Computed values

| Crystal | Symmetry | Case | Theory | Remark | Result | observed |
|---|---|---|---|---|---|---|
| rhombohedral Sr₈Mn₂As₂O₇ | No. 166 | - | DFT (r2SCAN) | - | max. atomic moment 3.68 μ_B; magnetisation μ_0M 0.00 T; energy of the lowest non-ferromagnetic order relative to the ferromagnetic state -285 meV per magnetic atom | - |
| LaNi2Ge2 | I4/mmm | - | DFT (r2SCAN) | - | density 7.70 g/cm3; energy relative to competing phases -26 meV per atom; cohesive energy of the solid 4.90 eV atom⁻¹; total DOS at the Fermi energy 0.79 per eV per atom | - |
| orthorhombic intermetallic Cs₂PtSn | No. 63 | - | DFT (r2SCAN) | - | volume per atom 44.4 Å³/atom | - |
| tetragonal intermetallic NiOs₂Ir₂ | No. 139 | - | DFT (r2SCAN) | - | volume per atom 13.5 Å³/atom | - |
| tetragonal barium cobalt orthosilicate | No. 82 | - | r2SCAN+U | the magnetic order is undecided | net spin moment 0.43 μ_B/atom | - |
| trigonal magnesium zinc antimonide (Mg₃Zn₃Sb₄) | No. 156 | - | DFT (r2SCAN) | - | volume per atom 24.1 Å³/atom | - |
| orthorhombic potassium nickel trichloride | No. 74 | - | r2SCAN+U | - | density 3.03 g/cm3; energy relative to competing phases 40 meV per atom | - |
| orthorhombic intermetallic LaPdZn | No. 62 | - | DFT (r2SCAN) | - | E_f -0.72 eV atom⁻¹ | - |
| rhombohedral nickel telluride (Ni₂Te) | No. 166 | - | r2SCAN+rVV10 | - | density 7.79 g/cm3; total DOS at the Fermi energy 0.594 per eV per atom | - |
| tetragonal cesium lithium telluride (Cs₂Li₄Te₃) | No. 139 | - | G0W0 with spin-orbit coupling | - | calculated band gap 3.75 eV | - |
| tetragonal silver gold sulfide (AgAuS) | No. 141 | - | DFT (r2SCAN) | - | net spin moment 0.00 μ_B/atom | - |
| rhombohedral magnesium orthotitanate | No. 148 | - | DFT (r2SCAN) | - | net spin moment 0.00 μ_B/atom | - |
| monoclinic MnFeSiN₃ | No. 9 | - | DFT (r2SCAN) | - | calculated band gap 0.78 eV | - |
| Ti3B2S2 | P-6m2 | - | DFT (PBE) | - | density 4.54 g/cm3; energy relative to competing phases 26 meV per atom; cohesive energy of the solid 6.21 eV atom⁻¹; total DOS at the Fermi energy 0.17 per eV per atom | - |
| triclinic (H₃O)H₂SO₄(HSO₄)·H₂O | No. 1 | - | DFT (r2SCAN) | - | E_f -1.15 eV atom⁻¹ | - |
| tetragonal bismuth cobaltite | - | - | r2SCAN+rVV10 | - | max. atomic moment 2.62 μ_B; magnetisation μ_0M 0.00 T; energy of the lowest non-ferromagnetic order relative to the ferromagnetic state -205 meV per magnetic atom | ordered moment 3.24 μB (tetragonal, for Co) |
| tetragonal europium iridium silicide (EuIr₂Si₂) | No. 139 | - | DFT (PBE) | - | max. atomic moment 6.62 μ_B; magnetisation μ_0M 0.92 T; absolute DOS spin polarization at E_F 45 %; energy of the lowest non-ferromagnetic order relative to the ferromagnetic state 2 meV per magnetic atom | - |
| hexagonal lithium tantalum sulfide (Li₃TaS₄) | No. 186 | - | DFT (r2SCAN) | - | calculated minimum direct band gap 3.32 eV | - |
| orthorhombic lutetium oxychloride | No. 59 | - | hybrid DFT (HSE06) | - | calculated band gap 6.66 eV | - |
| CaFe2O4 | Pnma | - | DFT (r2SCAN) | - | E_f -2.14 eV atom⁻¹ | formation enthalpy -1479.5 kJ/mol (298 K) |
| orthorhombic sodium hydroxide | No. 44 | - | r2SCAN+D3 | - | net spin moment 0.00 μ_B/atom | - |
| hexagonal sodium tin phosphide (NaSnP) | No. 186 | - | r2SCAN+rVV10 | - | density 3.80 g/cm3; energy relative to competing phases -40 meV per atom; cohesive energy of the solid 3.11 eV atom⁻¹ | - |
| half-Heusler MgNiSb | No. 216 | - | DFT (PBE) | - | calculated band gap 0.00 eV | - |
| tetragonal In₄AsP₃ | No. 121 | gap: G0W0, wavelength: 589, thickness: 500 | G0W0 from r2SCAN | - | calculated G₀W₀ quasiparticle gap to which the spectrum is aligned 1.10 eV | - |
| cubic magnesium beryllium oxide (MgBe₃O₄) | No. 215 | - | DFT (r2SCAN) | - | volume per atom 8.0 Å³/atom | - |
| MnTcI2Br4 | P1 | - | r2SCAN+U | the magnetic order is undecided | net spin moment 0.00 μ_B/atom | - |
| trigonal rubidium niobium vanadium chloride (Rb₂NbVCl₆) | No. 164 | - | r2SCAN+U+rVV10 | - | density 3.42 g/cm3; energy relative to competing phases 74 meV per atom | - |
| Mg2Ru4SnSb | R-3m | - | DFT (r2SCAN) | - | E_f -0.18 eV atom⁻¹ | - |
| A-lanthanum oxide | - | - | r2SCAN+U | - | density 6.59 g/cm3 | density 6.51 g/cm³ (theoretical full density) |
| face-centered cubic praseodymium | - | - | DFT (r2SCAN) | - | density 6.40 g/cm3; energy relative to competing phases 12 meV per atom; total DOS at the Fermi energy 1.48 per eV per atom | density 6.805 g/cm³ (β (fcc), X-ray diffraction) |
| tetragonal francium barium antimonide (FrBaSb) | No. 129 | - | r2SCAN+rVV10 | - | density 5.10 g/cm3; energy relative to competing phases 41 meV per atom | - |
| cubic Rb₂KCrF₆ | - | - | DFT (r2SCAN) | - | volume per atom 17.1 Å³/atom | volume 17.14 Å³/atom (diffraction) |